Q: What does r2SCAN give for rhombohedral ZrFe$_{6}$Ge$_{4}$ (space group R$\bar{3}$m, no. 166)?
A: The frequency of the highest optical mode at q = 0 neglecting LO–TO splitting is 312 cm⁻¹.

Task: estimate the r2SCAN result for hexagonal Na$_{3}$Sr$_{3}$GaAs$_{4}$ (space group P6$_{3}$mc, no. 186).
Answer: formation energy per atom -1.01 eV per atom

Q: What does r2SCAN give for the (100) surface of Cu2GaAlS4 (space group I-4)?
A: The surface energy per unit area is 0.99 J/m2.

Q: What does r2SCAN give for Cr4Al (space group R-3m)?
A: The computed E$_{g}$ is 0.63 eV.

Task: estimate the r2SCAN result for dolomite-type CaSn(BO$_{3}$)$_{2}$.
Answer: formation energy per atom -2.63 eV per atom

As measured, V5O9 (P-1) has a formation enthalpy of -3393 kJ/mol (powder, 298.15 K, combustion calorimetry).
Q: What does r2SCAN give for Magnéli phase V$_{5}$O$_{9}$?
A: The formation energy per atom is -2.67 eV per atom.

Task: estimate the r2SCAN result for hexagonal NdCu₂Al (space group P6₃/mmc, #194) (remark: 4f moments left out; the magnetic order is undecided).
Answer: net magnetic moment μ 0.07 μB/atom

Task: estimate the r2SCAN result for the tetragonal MgCdGe$_{2}$P$_{4}$ (001) surface (space group I$\bar{4}$, no. 82).
Answer: surface energy per unit area 0.90 J/m2

Task: estimate the r2SCAN result for the tetragonal PdAu$_{3}$ (213) surface (space group I4/mmm, no. 139).
Answer: work function φ 5.14 eV

Q: What does r2SCAN give for monoclinic GdFeAl$_{4}$ (space group P2$_{1}$/m, no. 11)?
A: The mass density is 5.06 g/cm3, the energy relative to competing phases is 99 meV/atom, the cohesive energy E$_{c}$ is 4.17 eV per atom and the electronic density of states at the Fermi level N(E$_{F}$) is 0.33 per eV per atom.

Q: What does HSE06 give for orthorhombic Nd$_{2}$Ti$_{3}$O$_{8}$Br$_{2}$ (space group Pbcn, no. 60) (remark: 4f levels left out)?
A: The computed E$_{g}$ is 3.94 eV.

Task: estimate the HSE06 result for triclinic Cr$_{8}$O$_{21}$ (space group P$\bar{1}$, no. 2).
Answer: mean atomic volume 14.9 Å³/atom

Task: estimate the r2SCAN result for Na3Mg2Ga9 (space group Immm).
Answer: mass density 4.47 g/cm3, energy relative to competing phases 6 meV/atom, cohesive energy E$_{c}$ 2.49 eV per atom and electronic density of states at the Fermi level N(E$_{F}$) 0.25 per eV per atom

Task: estimate the HSE06 result for rhombohedral MgTiF$_{6}$ (space group R$\bar{3}$, no. 148).
Answer: computed minimum direct band gap 7.04 eV

Task: estimate the PBEsol+DMFT at 600 K with a fixed double counting, paramagnetic result for MnCo5Ga2 (space group I4/mmm).
Answer: band gap of the paramagnetic state from DMFT 0.0 eV, largest equal-time local moment ⟨m_z²⟩^(1/2) from dynamical mean-field theory (DMFT) 3.55 Bohr magnetons and maximum persistent local moment μ$_{loc}$ (one Cartesian component, paramagnetic DMFT) 3.34 Bohr magnetons

Q: What does the RPA on a reaction (on r²SCAN's orbitals, with some energies from r²SCAN) give for trigonal LiCaLaH$_{6}$ (space group P3, no. 143) (remark: from its rivals)?
A: The mean ΔE$_{RPA}$ for complete H$_{2}$ loss is 1.75 eV per molecule.